At the HSE06 level, BaFSbZn [P4/nmm] shows a calculated lowest direct bandgap of 0.11 eV.
According to HSE06, CaNb₂O₄ [Pbcm] has a calculated lowest direct bandgap of 2.38 eV, a calculated energy gap including spin-orbit interaction of 2.07 eV, a theoretical density of 5.53 g/cm^3 and a ΔE vs. competing phases of -95 meV/atom.
According to HSE06+D3, KCOF3 [P21/c] has a calculated lowest direct bandgap of 8.55 eV, a theoretical density of 2.49 g/cm^3 and a ΔE vs. competing phases of 22 meV/atom.
At the HSE06 level, Mg3HgO4 [Pmn21] shows a calculated lowest direct bandgap of 2.66 eV.
According to HSE06, BrNO [P2₁/c] has a calculated lowest direct bandgap of 2.34 eV.
At the HSE06 level, Li₇NbO₆ [P1] shows a calculated lowest direct bandgap of 5.72 eV, a calculated energy gap including spin-orbit interaction of 5.50 eV, a theoretical density of 3.17 g/cm^3 and a ΔE vs. competing phases of 20 meV/atom.
As measured, CeO2 (Fm-3m) has a smallest direct gap of 3.37 eV (fluorite, powder, diffuse reflectance) and a band gap of 3.19 eV. According to HSE06, ceria (CeO₂) [Fm3̄m] has a calculated lowest direct bandgap of 3.67 eV and a calculated energy gap including spin-orbit interaction of 3.46 eV.
At the HSE06 level, Bi₂ClNdO₄ [P4/mmm] (remark: 4f levels left out) shows a calculated lowest direct bandgap of 2.65 eV.
According to HSE06, GaGdO₃ [Pnma] has a calculated lowest direct bandgap of 5.67 eV and a calculated energy gap including spin-orbit interaction of 5.67 eV.
At the r2SCAN+rVV10 level, SnTa2O6 [C2/c] shows a calculated lowest direct bandgap of 2.41 eV.
Experimentally, AlCuTe2 (I-42d) has a band gap of 2.18 eV (single crystal, 80 K, absorption edge from transmission and reflection), a band gap of 2.06 eV and a density of 5.5 g/cm³ (chalcopyrite). According to HSE06, AlCuTe₂ [I4̄2d] has a calculated lowest direct bandgap of 2.22 eV, a calculated energy gap including spin-orbit interaction of 2.02 eV, a theoretical density of 5.19 g/cm^3 and a ΔE vs. competing phases of -71 meV/atom.
At the r2SCAN+rVV10 level, Ag2BeSnSe4 [I-42m] shows a calculated lowest direct bandgap of 0.16 eV.
At the HSE06 level, F₆Li₂Zr [P3̄1m] shows a calculated lowest direct bandgap of 9.14 eV.
According to HSE06+D3, Al₂SnTe [I4̄2d] has a calculated lowest direct bandgap of 1.67 eV, a calculated energy gap including spin-orbit interaction of 1.41 eV, a theoretical density of 4.30 g/cm^3 and a ΔE vs. competing phases of 109 meV/atom.
At the HSE06 level, AgGaSeTe [I2₁2₁2₁] shows a calculated lowest direct bandgap of 1.33 eV.
At the r2SCAN+rVV10 level, CuNiSbS3 [P212121] shows a calculated lowest direct bandgap of 0.46 eV.